DFT results

According to DFT-PBEsol, B2 VMn (-3% biaxial strain in the (001) plane) has a cell volume per atom of 10.9 Å³/atom. In experiments on unstrained VMn (Pm-3m), the volume is 12.19 Å³/atom (diffraction).